The (010) facet of SrSnO<sub>2</sub> (P2<sub>1</sub>/m) (8.9-Å-thick slab) was studied in HSE06@PBE, where its E<sub>vac</sub> − E<sub>CBM</sub> equals 1.73 eV. Within PBE, a sheet of MoO3 is found to have an E<sub>vac</sub> − E<sub>CBM</sub> of 6.78 eV. The (100) facet of tetragonal ZrO<sub>2</sub> (3.6-Å-thick slab) was studied in HSE06, where its E<sub>vac</sub> − E<sub>CBM</sub> equals 2.10 eV. When ZrO2 (phase not stated) is measured, the electron affinity is 2.4 eV. The (001) facet of theta-Al<sub>2</sub>O<sub>3</sub> (5.5-Å-thick slab) was studied in PBE+D3(BJ), where its E<sub>vac</sub> − E<sub>CBM</sub> equals 3.68 eV. In experiments on Al2O3 (phase not stated), the electron affinity is 1 eV. Within LDA, the (100) facet of B<sub>3</sub>N<sub>2</sub>P (Imm2) (4.1-Å-thick slab) is found to have an E<sub>vac</sub> − E<sub>CBM</sub> of 6.01 eV. Within r2SCAN+rVV10, a free-standing 2D crystal of ordered InSe<sub>0.5</sub>S<sub>0.5</sub> (Cm) (2 ML) (remark: doubtful) is found to have an E<sub>vac</sub> − E<sub>CBM</sub> of 4.41 eV. Within optB88-vdW, the (010) facet of ordered In<sub>0.4</sub>Ga<sub>0.4</sub>Al<sub>0.2</sub>P (Imm2) (7.9-Å-thick slab) is found to have an E<sub>vac</sub> − E<sub>CBM</sub> of 4.19 eV. Within HSEsol, the (110) facet of ZnSnSb<sub>2</sub> (I-42d) (6.7-Å-thick slab) is found to have an E<sub>vac</sub> − E<sub>CBM</sub> of 4.81 eV. Within HSE06@PBE, the (110) surface of fluorite CdF2 (Fm-3m) (3.9 Å film) is found to have an E<sub>vac</sub> − E<sub>CBM</sub> of 4.34 eV. When CdF2 (fluorite, Fm-3m) is measured, the electron affinity is 4 eV (single crystal, photoemission yield). A free-standing 2D crystal of ordered BiSbSe<sub>1.5</sub>S<sub>1.5</sub> was studied in LDA, where its E<sub>vac</sub> − E<sub>CBM</sub> equals 5.55 eV. Within PBE, the (010) facet of gamma-TeO<sub>2</sub> (10.2-Å-thick slab) is found to have an E<sub>vac</sub> − E<sub>CBM</sub> of 2.94 eV. Within LDA, the (100) surface of Li2HfO3 (C2/m) (14.0 Å film) is found to have an E<sub>vac</sub> − E<sub>CBM</sub> of 2.12 eV. The (010) facet of HgZn<sub>5</sub>Te<sub>6</sub> (Cm) (13.0-Å-thick slab) was studied in PBEsol, where its E<sub>vac</sub> − E<sub>CBM</sub> equals 3.74 eV. The (010) surface of MgZn2S3 (Cm) (11.5 Å film) was studied in LDA, where its E<sub>vac</sub> − E<sub>CBM</sub> equals 3.59 eV. Within PBE, the (100) surface of Nb2S5 (C2) (15.6 Å film) is found to have an E<sub>vac</sub> − E<sub>CBM</sub> of 5.62 eV. Within PBE, the (010) facet of ordered Hf<sub>0.5</sub>Ti<sub>0.5</sub>O<sub>2</sub> (P2<sub>1</sub>/m) (5.5-Å-thick slab) is found to have an E<sub>vac</sub> − E<sub>CBM</sub> of 3.76 eV. The (11-20) surface of InBP2 (R3m) (3.6 Å film) was studied in PBEsol, where its E<sub>vac</sub> − E<sub>CBM</sub> equals 4.23 eV. Within LAK, the (11-20) facet of AlBAs<sub>2</sub> (R3m) (12.8-Å-thick slab) is found to have an E<sub>vac</sub> − E<sub>CBM</sub> of 4.41 eV. Within r2SCAN+rVV10, a free-standing 2D crystal of CdGeCl<sub>6</sub> (R3) (2 ML) (remark: doubtful) is found to have an E<sub>vac</sub> − E<sub>CBM</sub> of 5.19 eV. A film with its surfaces parallel to the (11-20) planes of LiGaSe<sub>2</sub> (ca. 8 Å thick, in the ordered crystal's own setting, outermost Se sites occupied by S) was studied in PBEsol, where its E<sub>vac</sub> − E<sub>CBM</sub> equals 4.42 eV. The (0001) facet of quartz (SiO<sub>2</sub>) (P3<sub>2</sub>21) (5.5-Å-thick slab) was studied in PBE, where its E<sub>vac</sub> − E<sub>CBM</sub> equals 4.71 eV. When SiO2 (phase not stated) is measured, the electron affinity is 0.9 eV. Within HSEsol, a sheet of MoSSe (remark: doubtful) is found to have an E<sub>vac</sub> − E<sub>CBM</sub> of 3.71 eV. Within optB88-vdW, a free-standing 2D crystal of InSbTe<sub>3</sub> (R3m) (number of layers: 1) (remark: doubtful) is found to have an E<sub>vac</sub> − E<sub>CBM</sub> of 4.77 eV. Within r2SCAN, the (10-10) facet of wurtzite MgO (P6<sub>3</sub>mc) (8.6-Å-thick slab) is found to have an E<sub>vac</sub> − E<sub>CBM</sub> of 2.22 eV. In experiments on MgO (Fm-3m), the electron affinity is 1 eV. The (11-20) facet of CaBe<sub>2</sub>As<sub>2</sub> (P-3m1) (7.7-Å-thick slab) was studied in HSE06@PBE, where its E<sub>vac</sub> − E<sub>CBM</sub> equals 2.31 eV. Within PBEsol, the (311) surface of cubic SrF2 (Fm-3m) (13.9 Å film) (remark: doubtful: the cell's symmetry or starting geometry may have kept it from a lower structure) is found to have an E<sub>vac</sub> − E<sub>CBM</sub> of 1.40 eV. The (100) facet of SnSi<sub>2</sub>Ge<sub>3</sub> (Pmn2<sub>1</sub>) (H-passivated thin film, t = 4.1 Å) was studied in HSE06@PBE, where its E<sub>vac</sub> − E<sub>CBM</sub> equals 2.77 eV. A sheet of BiSbSeTe2 (R3m) (3 layers) was studied in optB88-vdW (remark: doubtful), where its E<sub>vac</sub> − E<sub>CBM</sub> equals 4.37 eV. The (001) facet of ordered Ge<sub>0.5</sub>Si<sub>0.5</sub>O<sub>2</sub> (P2<sub>1</sub>) (21.1-Å-thick slab) was studied in PBE0@PBE, where its E<sub>vac</sub> − E<sub>CBM</sub> equals 4.30 eV. A free-standing 2D crystal of alpha-GeSe (Pnma) (2 ML) was studied in HSE06@PBE, where its E<sub>vac</sub> − E<sub>CBM</sub> equals 3.33 eV. In the lab, GeSe (Pnma) shows an electron affinity of 4.27 eV (ionisation energy less the band gap). A sheet of Ga2SeS (P63mc) (4 layers) was studied in HSE06@PBE (remark: doubtful), where its E<sub>vac</sub> − E<sub>CBM</sub> equals 4.45 eV. Within PBE0@PBE, the (11-20) surface of SnSiC2 (P63mc) (6.7 Å film) is found to have an E<sub>vac</sub> − E<sub>CBM</sub> of 3.89 eV.